Simulation summary

Q: What does DFT (r2SCAN) give for CoNi5Al (space group I4mm, no. 107)?
A: The volume is 10.9 Å³ per atom.

Task: estimate the DFT-PBEsol result for Sc4AgNi2Zn (space group R-3m, no. 166).
Answer: volume 16.9 Å³ per atom

Task: estimate the DFT-PBEsol result for ordered GaTe0.5S0.5 (space group P4/mmm, no. 123).
Answer: volume 21.2 Å³ per atom

Task: estimate the r2SCAN+rVV10 result for Sc2NiCu2 (space group I4/mmm, no. 139).
Answer: volume 15.0 Å³ per atom

In experiments on unstrained ZrSi2 (Cmcm), the volume is 16.79 Å³/atom (diffraction).
Task: estimate the DFT (r2SCAN) result for C49 zirconium disilicide (+1% isotropic strain within the (010) plane).
Answer: volume 17.0 Å³ per atom

Q: What does SevenNet-l3i5 (machine-learned potential) give for Y2GaAl4Si (space group Amm2, no. 38) (remark: doubtful: it relaxed to a cell whose proportions differ from the given one's by over 8%)?
A: The volume is 19.1 Å³ per atom.

Task: estimate the HISS result for Y3PdNiCuSi3 (space group P-6) (+1.2% biaxial strain in the (0001) plane).
Answer: volume 17.8 Å³ per atom

In the lab, C6H10N4O (P-1) at ambient pressure shows a volume of 10.34 Å³/atom (123 K, diffraction).
Task: estimate the PET-OMAD-S+D3(BJ) (machine-learned potential) result for C6H10N4O (space group P-1, no. 2) (external pressure of 1 GPa).
Answer: volume 8.4 Å³ per atom

Q: What does BLYP give for SrMg2Hg2 (space group I4/mmm, no. 139)?
A: The volume is 28.5 Å³ per atom.

Task: estimate the DFT-PBEsol result for HfV3O6 (space group R-3, no. 148) (-2.4% isotropic strain within the (0001) plane).
Answer: volume 11.4 Å³ per atom

Q: What does DFT-PBEsol give for Ba3MgTa2Se9 (space group P-3m1, no. 164)?
A: The volume is 26.4 Å³ per atom.

Task: estimate the DFT-PBEsol result for B2AsSb (space group R3m).
Answer: volume 15.7 Å³ per atom